Calculated properties

crystal	space group	functional	remark	highest zone-center phonon [cm⁻¹]	experiment
orthorhombic In3P2Sb	Imm2	MACE-MPA-0 (machine-learned potential)	without LO-TO splitting	309	In3P2Sb (alloy, F-43m): highest zone-centre phonon 295 cm⁻¹ (film, room-temperature Raman scattering)
monoclinic LaYTa2O8	P2	MACE-MPA-0 (machine-learned potential)	without LO-TO splitting	763	-